{"formula": "Cu2ZnPbSe4", "sg": "I-4", "case": "at 6 GPa", "xc": "PET-OMat-S (machine-learned potential)", "volume [Å³ per atom]": 22}
{"formula": "Ni₃PdAg", "sg": "No. 15", "xc": "EAM (force field)", "volume [Å³ per atom]": 13}
{"formula": "PbSn₄Se₅", "sg": "No. 166", "xc": "BLYP", "volume [Å³ per atom]": 30}
{"formula": "BaPtSe", "sg": "No. 194", "xc": "PET-OMAD-S (machine-learned potential)", "volume [Å³ per atom]": 25}
{"formula": "ZnAgCu", "sg": "P3m1", "xc": "rMS-RPBEl", "volume [Å³ per atom]": 14}
{"formula": "BeSnSb₂", "sg": "No. 122", "xc": "DFT (LDA)", "volume [Å³ per atom]": 27}
{"formula": "cubic Sr₂Si", "sg": "No. 225", "case": "+1.6% biaxial strain in the (001) plane", "xc": "GAM", "volume [Å³ per atom]": 37, "experiment": "unstrained Sr2Si (Pnma): volume = 33.35 Å³/atom (diffraction)"}
{"formula": "HfW₂O₈", "sg": "No. 164", "xc": "rVV10", "remark": "doubtful: it relaxed to a cell whose proportions differ from the given one's by over 8%", "volume [Å³ per atom]": 16}